## orthorhombic PdS2
r²SCAN+rVV10 results
lattice parameter a: 5.479 Å
b-axis lattice constant: 5.560 Å
c lattice constant: 7.511 Å
mass density: 4.952 g/cm³
average nearest-neighbor distance ⟨dNN⟩: 2.164 Å
average interlayer spacing: 3.756 Å
experiment: a = 5.46, b = 5.541, c = 7.531 Å (powder, on the paper's own axes), density = 4.71 g/cm³ (orthorhombic)

## θ-Al2Cu (space group #140), Ti at the Cu position, Ti doping level: 25%
r²SCAN results
lattice parameter a: 6.063 Å
c lattice constant: 5.008 Å
average of the 10 shortest interatomic distances from the doping site: 2.663 Å
ΔV/V (per-atom volumes): 6.537 %

## rhombohedral Al4 Ir3 (space group #166)
r²SCAN results
lattice parameter a: 4.213 Å
c lattice constant: 20.22 Å
mass density: 10.97 g/cm³
average nearest-neighbor distance ⟨dNN⟩: 2.515 Å
minimum distance between any two atoms: 2.492 Å

## monoclinic Cd1 Hg3 Te5 Zn1 (space group #5), Bi at the Hg position (site 2 of 3), sublattice concentration 1/9
r²SCAN results
lattice parameter a: 6.483 Å
b-axis lattice constant: 33.23 Å
c lattice constant: 4.598 Å
average of the 4 shortest interatomic distances from the doping site: 3.057 Å
ΔV/V (per-atom volumes): 2.563 %